{"formula": "ordered Hf0.5Ti0.5O2", "sg": "I-4m2", "case": "biaxially strained by -0.8% in the (001) plane", "xc": "DFT-PBE", "remark": "without LO-TO splitting", "highest optical phonon frequency at Γ [cm-1]": 679}
{"formula": "TaMo", "sg": "Cmmm", "xc": "PET-OMat-S (machine-learned potential)", "remark": "without LO-TO splitting", "highest optical phonon frequency at Γ [cm-1]": 207}
{"formula": "In2Ga2SSe3", "sg": "P3m1", "xc": "PBE+D3(BJ)", "remark": "without LO-TO splitting", "highest optical phonon frequency at Γ [cm-1]": 290}
{"formula": "Sc3AlN4", "sg": "P4/mmm", "case": "+2.4% uniaxial strain along [110]", "xc": "PET-OMAD-S+D3(BJ) (machine-learned potential)", "remark": "without LO-TO splitting", "highest optical phonon frequency at Γ [cm-1]": 782}
{"formula": "Pb2ZrSnO6", "sg": "R3m", "xc": "MACE-MPA-0+D3(BJ) (machine-learned potential)", "remark": "without LO-TO splitting", "highest optical phonon frequency at Γ [cm-1]": 744}
{"formula": "C2Si", "sg": "P3m1", "case": "biaxially strained by -1.2% in the (0001) plane", "xc": "DFT-PBE", "remark": "without LO-TO splitting", "highest optical phonon frequency at Γ [cm-1]": 1111}
{"formula": "In2S3", "sg": "R-3m", "case": "biaxially strained by +1.5% in the (0001) plane", "xc": "DFT (LDA)", "remark": "without LO-TO splitting", "highest optical phonon frequency at Γ [cm-1]": 284, "experimental value": "unstrained In2S3 (beta, I41/amd): highest zone-centre phonon 368 cm⁻¹ (300 K, Raman)"}
{"formula": "ordered Ta0.5Nb0.5C", "sg": "P-6", "xc": "PET-MAD-S 1.6 (machine-learned potential)", "remark": "without LO-TO splitting", "highest optical phonon frequency at Γ [cm-1]": 782}
{"formula": "PdNiSi", "sg": "F-43m", "xc": "DFT (LDA)", "remark": "without LO-TO splitting", "highest optical phonon frequency at Γ [cm-1]": 300}
{"formula": "Ni2NCl", "sg": "P-4m2", "xc": "PET-OMat-S (machine-learned potential)", "remark": "without LO-TO splitting", "highest optical phonon frequency at Γ [cm-1]": 650}
{"formula": "In3P2Sb", "sg": "I-4m2", "xc": "DFT-PBEsol", "remark": "without LO-TO splitting", "highest optical phonon frequency at Γ [cm-1]": 299, "experimental value": "In3P2Sb (alloy, F-43m): highest zone-centre phonon 295 cm⁻¹ (film, room-temperature Raman scattering)"}
{"formula": "BeBrCl", "sg": "Pbam", "case": "-3% uniaxial deformation along [001]", "xc": "PBE+D3(BJ)", "remark": "without LO-TO splitting", "highest optical phonon frequency at Γ [cm-1]": 666}
{"formula": "Mg4SeTe3", "sg": "Pm", "xc": "DFT-PBEsol", "remark": "without LO-TO splitting", "highest optical phonon frequency at Γ [cm-1]": 282}
{"formula": "PtTe2", "sg": "P-3m1", "xc": "rev-vdW-DF2", "remark": "without LO-TO splitting", "highest optical phonon frequency at Γ [cm-1]": 165}
{"formula": "ScAlO3", "sg": "R3c", "case": "under 6 GPa", "xc": "DFT-PBEsol", "remark": "without LO-TO splitting", "highest optical phonon frequency at Γ [cm-1]": 735}
{"formula": "Ta2CSi", "sg": "R-3m", "xc": "PET-OMat-S (machine-learned potential)", "remark": "without LO-TO splitting", "highest optical phonon frequency at Γ [cm-1]": 668}
{"formula": "SnHf2SiO8", "sg": "Imm2", "xc": "PET-OMat-S (machine-learned potential)", "remark": "without LO-TO splitting", "highest optical phonon frequency at Γ [cm-1]": 809}
{"formula": "Al2Cu", "sg": "P-3m1", "xc": "PET-MAD-S 1.6 (machine-learned potential)", "remark": "without LO-TO splitting", "highest optical phonon frequency at Γ [cm-1]": 350}
{"formula": "ordered Ta0.25Nb0.75C", "sg": "Pmm2", "xc": "DFT-PBE", "remark": "without LO-TO splitting", "highest optical phonon frequency at Γ [cm-1]": 681}
{"formula": "α-KHF2", "case": "-1.5% uniaxial deformation along [110]", "xc": "DFT-PBEsol", "remark": "without LO-TO splitting", "highest optical phonon frequency at Γ [cm-1]": 1663, "experimental value": "unstrained KHF2 (I4/mcm): highest zone-centre phonon 1450 cm⁻¹ (infrared absorption between 90 and 293 K)"}
{"formula": "MoSi3C4", "sg": "P3m1", "xc": "PET-OMAD-S (machine-learned potential)", "remark": "without LO-TO splitting", "highest optical phonon frequency at Γ [cm-1]": 883}
{"formula": "Mo3S4Se2", "case": "2D slab, biaxially strained in plane by -0.5%", "xc": "SevenNet-0 (machine-learned potential)", "remark": "without LO-TO splitting", "highest optical phonon frequency at Γ [cm-1]": 422}
{"formula": "ZnCr2O4", "sg": "I41/amd", "xc": "PET-OMat-S (machine-learned potential)", "remark": "doubtful; without LO-TO splitting", "highest optical phonon frequency at Γ [cm-1]": 646, "experimental value": "ZnCr2O4 (cubic spinel, Fd-3m): highest zone-centre phonon 692 cm⁻¹ (single crystal, Raman scattering)"}
{"formula": "Rb2PtF6", "sg": "P-3m1", "case": "[11-20]–[1-100] shear strain: +2.25%", "xc": "DFT-r2SCAN", "remark": "without LO-TO splitting", "highest optical phonon frequency at Γ [cm-1]": 586}